Calculated properties

At the revPBE level, Ga5P2As2Sb (space group R3m) (remark: doubtful: it includes the strain energy of another functional's geometry) shows a formation energy per atom of -0.28 eV per atom.

According to r²SCAN, SnMoSe4 (space group P2/m) (remark: doubtful: it includes the strain energy of another functional's geometry) has a formation energy per atom of -0.38 eV per atom.

At the SevenNet-l3i5 (machine-learned potential) level, Pb2BiNbO6 (space group P4/mmm) (remark: without LO-TO splitting) shows a highest-frequency Γ mode without LO–TO splitting of 638 cm^-1.

At the LAK level, PbSnNSb (space group P3m1) (on the lattice of PbZrNSb) shows an electronic DOS in a window of about ±0.2 eV centered on the Fermi energy of 0.317 states/eV per atom and a Fermi-surface average of vF of 10.34 10⁵ m/s.

According to PBE, Ta2NbC3 (space group P-3m1) (at 3 GPa) has an a-axis lattice constant of 3.159 angstrom, a c lattice constant of 7.734 angstrom, a calculated density of 12.20 g/cm^3, an average nearest-neighbor distance ⟨dNN⟩ of 2.226 angstrom, a min. Nb–1NN distance of 2.242 angstrom and a distance from Nb to its farthest first-shell neighbor of 2.242 angstrom.

At the PBE+U level, Cs4NiGe2O7 (space group P-1) shows a formation energy per atom of -1.91 eV per atom.

At the LDA level, TiBi2S6 (space group Fdd2) (remark: doubtful: it relaxed to a cell whose proportions differ from the given one's by over 8%) shows a calculated lowest direct bandgap of 0.614 eV.

At the r²SCAN level, LaScO3 (space group P3m1) (at 1.5 GPa) shows a relative volume change of -1.229 %.

At the rev-vdW-DF2 level, Ta2Mo2GeSi7 (space group P4mm) shows an electronic DOS in a window of about ±0.4 eV centered on the Fermi energy of 0.249 states/eV per atom.

At the PBEsol level, hcp Sr (space group P63/mmc) shows a c-axis resistivity scaling figure of merit (ρ0λ) of 20.44 10⁻¹⁶ Ω m².

At the MACE-MPA-0 (machine-learned potential) level, Y3AlN4 (space group R-3m) shows a bulk modulus B0 of 172 GPa.

According to LDA, GeSi11 (space group C222) has an electronic DOS in a window of about ±0.4 eV centered on the Fermi energy of 0.358 states/eV per atom.

According to PBE0@PBE, PbSi2N4 (space group Pm) has a calculated band gap of 2.57 eV.

According to PBE+U, Zn2Ta2CrO8 (space group C2/c) has an a-axis lattice constant of 19.61 angstrom, a b-axis lattice constant of 6.004 angstrom, a c lattice constant of 5.287 angstrom and a conventional-cell β of 91.40 deg.

At the PET-OMat-S (machine-learned potential) level, TiBi2AlO6 (space group R-3) shows a V/N of 11.9 Å3/atom.

According to PBE+D3(BJ), NbWSe4 (space group P-6m2) (-3.6% biaxial strain in the (0001) plane, other dimensions held) has an average nearest-neighbor distance ⟨dNN⟩ of 2.540 angstrom, a min. W–1NN distance of 2.523 angstrom and a distance from W to its farthest first-shell neighbor of 2.523 angstrom.

At the LDA level, 2H-CuGaO2 (space group P63/mmc) shows a static k value of 10.1.

According to PET-OMat-S (machine-learned potential), Hf3Nb2N5 (space group R-3m) (remark: without LO-TO splitting) has a highest-frequency Γ mode without LO–TO splitting of 530 cm^-1.

At the LDA level, MgGe2O3 (space group P4mm) shows an average electron effective mass of 0.44 m0.

According to PBE+U, LaV3O9 (space group P21/m) has a net magnetic moment μ of 0.00 μB/atom.

At the PBE+D3(BJ) level, HfZrSn2S8 (space group Pm) (+2% biaxial strain in the (001) plane, other dimensions held) shows an average electron effective mass of 0.78 m0.

At the r²SCAN level, Hf3ZrO8 (space group Amm2) (+2% uniaxial strain along [001], other dimensions held) shows an average nearest-neighbor distance ⟨dNN⟩ of 2.050 angstrom, a min. Zr–1NN distance of 2.064 angstrom and a distance from Zr to its farthest first-shell neighbor of 2.067 angstrom.

At the PET-OMAD-S+D3(BJ) (machine-learned potential) level, In3GaTe2Se2 (space group P3m1) shows a V/N of 28.8 Å3/atom.

As measured, unstrained BP (zinc blende, F-43m) has a highest zone-centre phonon of 794 cm⁻¹ (300 K, Raman scattering). According to LDA, wurtzite BP (+1% biaxial strain in the (0001) plane, other dimensions held) (remark: without LO-TO splitting) has a highest-frequency Γ mode without LO–TO splitting of 804 cm^-1.